crystal; symmetry; case; observed; method; remark; result
platinum; -; -; volume 15.09 Å³/atom (diffraction); GFN1-xTB (tight binding); -; volume 17 Å³ per atom
ordered MgCu₂S₁.₅Te₁.₅; P3m1, No. 156; -; -; DFT (PBEsol); -; calculated band gap 0.0 eV
ordered Hf₀.₈Zr₀.₂S₂; -; isolated sheet; -; HSE06@PBE; -; calculated band gap 2.0 eV
GaAl₂N₃; P3m1, No. 156; P3m1 ordered phase, 17% dissimilar pairs; GaAl2N3 (alloy, P63mc): band gap 4.87 eV (film, optical transmittance and reflectance); DFT-LDA; -; calculated band gap 3.1 eV
PbZnTe2; R-3m; -; -; DFT-LDA; -; volume 27 Å³ per atom
Li2SbBiO6; R3; -; -; RPBE; -; electron effective mass 0.49 electron masses
BiSbS₃; -; isolated sheet; -; WC; doubtful; electron affinity 5.3 eV
ordered Mg₀.₅Hg₀.₅Se₀.₅Te₀.₅; R3m, No. 160; -1.5% [11̄00] uniaxial strain; -; r2SCAN meta-GGA; without LO-TO splitting; highest zone-center phonon 249 cm⁻¹
CoPtGeSi; Pmm2, No. 25; -; -; WC; -; magnetic moment 0.1 μB per atom
MgCo₆Ge₆; P6/mmm, No. 191; +2.4% [112̄0] uniaxial strain; unstrained MgCo6Ge6 (P6/mmm): volume 13.27 Å³/atom (diffraction); PET-OMAD-S (machine-learned potential); -; volume 13 Å³ per atom
ordered W₀.₂₅Mo₀.₇₅N; P6̄m2, No. 187; -; -; PET-MAD-S 1.6 (machine-learned potential); -; formation energy -0.5 eV per atom
SnSiO₃; Pm3̄m, No. 221; -; -; MACE-MPA-0 (machine-learned potential); -; "longitudinal speed of sound in a polycrystal 6.575 km/s; transverse speed of sound in a polycrystal 3.183 km/s; elastic Debye temperature 487.9 K"
Y4MnCuTi2O12; P-1; -4.5% biaxial strain in the (001) plane; -; DFT (PBE); -; "largest spin moment on one atom 3.533 μB; energy relative to the unstrained cell 40.66 meV/atom; mean in-plane stress, positive in tension -12.41 GPa"
LaLuAl₂O₆; Imm2, No. 44; -; -; DFT (PBE); -; formation energy -3.3 eV per atom
ordered Cs₀.₅Rb₀.₅LuSe₂; P1̄, No. 2; ordered, space group P1̄; -; SevenNet-l3i5 (machine-learned potential); -; volume 31 Å³ per atom
Co₃NiCu₃Zn; P6̄m2, No. 187; under an applied pressure of 6 GPa; -; DFT (PBEsol); -; magnetic moment 0.6 μB per atom
NaTl-type lithium aluminide; -; -; -; r2SCAN meta-GGA; -; lowest optical phonon at the zone centre (negative if imaginary) 274.0 cm⁻¹
Sn₃S₂Se; C2/m, No. 12; -; -; optB88-vdW; -; calculated band gap 0.2 eV
WCrCN; I4̄m2, No. 119; -; -; DFT (PBEsol); -; "density of states within about 0.2 eV of the Fermi level 0.646 states/eV per atom; spin polarisation near the Fermi level 21.32 %; largest spin moment on one atom 1.771 μB"
ordered AlP₀.₂₅Sb₀.₇₅; Pmm2, No. 25; +2% biaxial strain in (001), no Poisson relaxation; -; MACE-MPA-0+D3(BJ) (machine-learned potential); -; "energy relative to the unstrained cell 8.990 meV/atom; mean in-plane stress, positive in tension 2.596 GPa"
Li₄SbVO₆; C2/c, No. 15; -; -; PBE+U; -; magnetic moment 0.2 μB per atom
lead scandium tantalate; Amm2, No. 38; -; -; DFT-LDA; -; electron effective mass 0.36 electron masses
gallium phosphide; -; under an applied pressure of 4 GPa; GaP (F-43m) at ambient pressure: volume 20.24 Å³/atom (diffraction); GFN1-xTB (tight binding); -; volume 21 Å³ per atom
MnGe₃S₂Se₂; Imm2, No. 44; -; -; DFT (PBE); -; magnetic moment 0.6 μB per atom
Sb2B3N5; R3m; -2% uniaxial strain along [0001]; -; DFT (PBEsol); -; volume 9 Å³ per atom
Cs2Zn3ZrF12; R-3m; +3.6% biaxial strain in the (0001) plane, other dimensions held; -; DFT-LDA; -; calculated band gap 3.6 eV
CoNiSi₂; P4/mmm, No. 123; -; -; PET-OMat-S (machine-learned potential); -; formation energy -0.4 eV per atom
Fe₄Pt; I4/mmm, No. 139; -; -; r2SCAN meta-GGA; -; magnetic moment 2.4 μB per atom
Pb₂Cd₂SnS₅; R3m, No. 160; -; -; r2SCAN meta-GGA; -; calculated band gap 0.8 eV
PbSrTi2O6; P4/mmm; -; -; DFT (PBE); -; volume 12 Å³ per atom
ordered Hg₀.₅Zn₀.₅S; P3m1, No. 156; -1.6% [0001] uniaxial strain; -; PET-MAD-S 1.6 (machine-learned potential); -; volume 23 Å³ per atom
ZrAg₅Sn₂; Pmm2, No. 25; (100) in-plane biaxial strain of +2%; -; r2SCAN meta-GGA; -; "lattice constant a 4.623 Å; lattice constant b 6.050 Å; lattice constant c 5.743 Å; density 8.974 g/cm³; mean distance to the nearest neighbour 2.920 Å; shortest distance from Sn to its first shell of neighbours 2.918 Å"